Heusler GaNi2Nb | MS1 | calculated band gap: 0.00 eV; vs experiment: band gap 0 eV (a metal, no gap)
Hf3N (11-20) surface (No. 182), 11.0 Å thick | r2SCAN | mean distance to the nearest neighbour: 2.185 Å | distance between the film's outermost nuclei: 9.813 Å | shortest distance between two atoms: 2.069 Å
Nb2Sn (I4/mmm) | MACE-MPA-0 (machine-learned potential) | bulk modulus: 163 GPa
MgTi5Ni6 (C2/m), Ag substituting for Ti (site 2 of 3), 1 in 10 | r2SCAN+rVV10 | density of states within about 0.4 eV of the Fermi level: 0.823 states/eV per atom
VCaRbCl6 (No. 149) | AM05 | largest spin moment on one atom: 1.891 μB
Ag5Cu4 (P-3m1), (10-11) surface, 9.5 Å film | SevenNet-0 (machine-learned potential) | surface energy: 0.87 J/m2
BiIrO4 (001) surface (No. 14), 7.3 Å thick | r2SCAN+D3(BJ) | surface energy: 1.05 J/m2
As2S2Se, sheet | HSE06 | calculated widest gap near the Fermi level: 2.984 eV | calculated gap between filled and empty levels: 2.984 eV
AgLaCs2I6 (No. 164) | PBEsol | volume: 42.7 Å³/atom
Sc2As (No. 129) | r2SCAN | lattice constant a: 3.988 Å | lattice constant c: 7.473 Å | density: 4.607 g/cm³ | mean distance to the nearest neighbour: 2.777 Å | shortest distance between two atoms: 2.756 Å
ZnAgTi4 (110) surface (No. 123), 4.2 Å thick | r2SCAN | mean distance to the nearest neighbour: 2.659 Å | distance between the film's outermost nuclei: 3.311 Å | shortest distance between two atoms: 2.622 Å
AlZnPd4Zr2 (No. 164), neutral Al-site vacancy, 72-atom supercell, referenced to the pure elements | HSE06 (remark: doubtful: it includes the strain energy of another functional's geometry) | formation energy: 2.69 eV
RuLa2Ca (No. 12) | PBEsol | bulk modulus: 30 GPa
Sn2GaNb5 (010) surface (No. 15), 10.6 Å thick | PBEsol | work function: 4.37 eV
Ag3Co5 (100) surface (No. 44), 3.9 Å thick | r2SCAN | calculated band gap: 0.00 eV
cubic BP, Cu substituting for B, 3.7% Cu substitution | HSE06 (remark: doubtful: the moment doesn't fit the electron count, so bands are partly filled on this k-mesh) | calculated widest gap near the Fermi level: 0.800 eV | calculated gap between filled and empty levels: 0.000 eV | net spin moment of the cell: 1.25 μB | largest spin moment on one atom: 0.225 μB; vs experiment: undoped BP (adamantine, F-43m): band gap 2.0 eV (300 K)
Al3Ga2P5 (100) surface (No. 5), 4.3 Å thick | TASK | ionization energy: 5.92 eV
Mo2RhNi (Pmmm), (110) surface, 11.0 Å film | TASK | density of states within about 0.2 eV of the Fermi level: 0.932 states/eV per atom
TiLi2KCsSe4 (No. 3) | LMBJ | hole mass (harmonic mean over directions): 1.278 m_e
Sc4Au2AgGa (R-3m), (11-20) surface, 9.5 Å film | HSE06 | density of states within about 0.2 eV of the Fermi level: 0.553 states/eV per atom
Zn3PtY3Si2 (10-10) surface (No. 189), 5.9 Å thick | LDA (remark: doubtful) | density of states within about 0.2 eV of the Fermi level: 0.536 states/eV per atom
RuMnCaSi2 (100) surface (No. 119), 6.0 Å thick | BEEF-vdW | net magnetic moment: 0.64 μB/atom
SnMg3Se4 (100) surface (No. 121), 12.3 Å thick | r2SCAN+D3(BJ) | ionization energy: 5.69 eV
In3La5 (No. 140) | PBEsol (remark: without LO-TO splitting) | highest zone-center phonon frequency: 139 cm-1
ε-Fe, Mo at a substitutional site, 1 in every 36 substituted | r2SCAN+rVV10 (remark: doubtful) | density of states within about 0.4 eV of the Fermi level: 0.980 states/eV per atom | spin polarisation near the Fermi level: -64.86 % | net spin moment of the cell: 93.96 μB | largest spin moment on one atom: 2.879 μB
Sc8C4Sb2AsP (No. 44) | PBEsol | density: 4.746 g/cm³ | mean distance to the nearest neighbour: 2.433 Å | lattice constant a: 3.377 Å | lattice constant b: 26.98 Å | lattice constant c: 5.815 Å | mean distance from As to its 6 nearest neighbours: 2.748 Å
NiPt8 (100) surface (No. 139), 12.3 Å thick | HSE06 (remark: doubtful: it includes the strain energy of another functional's geometry) | surface energy: 1.88 J/m2
SnMgSr (010) surface (No. 62), 9.7 Å thick | HSEsol | calculated band gap: 0.39 eV
MoHfO5 (No. 6) | LDA (remark: doubtful) | hole mass (harmonic mean over directions): 2.515 m_e
Ga2MgGeN4 (100) surface (No. 121), 11.4 Å thick | r2SCAN+SOC | ionization energy: 6.07 eV
Ga3In4PAs6 (No. 1) | r2SCAN | lattice constant a: 4.158 Å | lattice constant b: 7.206 Å | lattice constant c: 12.52 Å
Zn3Al (I4/mmm), In substituting for Al, 1 in 8 | HSE06 | substitution energy: 0.24 eV